| compound | space group | system | method | remark | result | measured |
|---|---|---|---|---|---|---|
| V2CO | R-3m, no. 166 | -1% equibiaxial strain in (0001) | GGA-PBE | doubtful: it includes the strain energy of another functional's geometry | energy relative to the unstrained cell 8.632 meV/atom | - |
| Fe7Co | Im-3m | -2% uniaxial strain along [110] | GGA-PBE | - | density 8.211 g/cm³; mean distance to the nearest neighbour 2.436 Å; shortest distance from Fe to its first shell of neighbours 2.436 Å; longest distance from Fe to its first shell of neighbours 2.472 Å; mean transverse strain 0.606 % | - |
| PdFe2Pt4Ni5 | Pmm2 | - | MACE-MPA-0 (machine-learned potential) | - | shear modulus (Hill average) 85.34 GPa; Young's modulus (Hill average) 225.4 GPa | - |
| BaFe2SnO6 | R3 | - | r2SCAN+rVV10 | doubtful: it includes the strain energy of another functional's geometry | energy of formation -2.0 eV/atom | - |
| K3NaHg8 | P3m1, no. 156 | - | GGA-PBE | - | density of states within about 0.4 eV of the Fermi level 0.431 states/eV per atom | - |
| Ga4Al3As7 | R3m, no. 160 | R3m configuration, 29% heteroatomic pairs | PET-MAD-S 1.6+D3(BJ) (machine-learned potential) | - | energy of formation -0.5 eV/atom | - |
| cubic strontium titanate | - | +0.5% equibiaxial strain in (001) | GGA-PBE | - | energy relative to the unstrained cell 0.565 meV/atom; mean in-plane stress, positive in tension 1.700 GPa | - |
| AgAl | P-6m2, no. 187 | - | GGA-PBE | - | volume 17 Å³/atom | AgAl (R-3m): volume = 17.18 Å³/atom (diffraction) |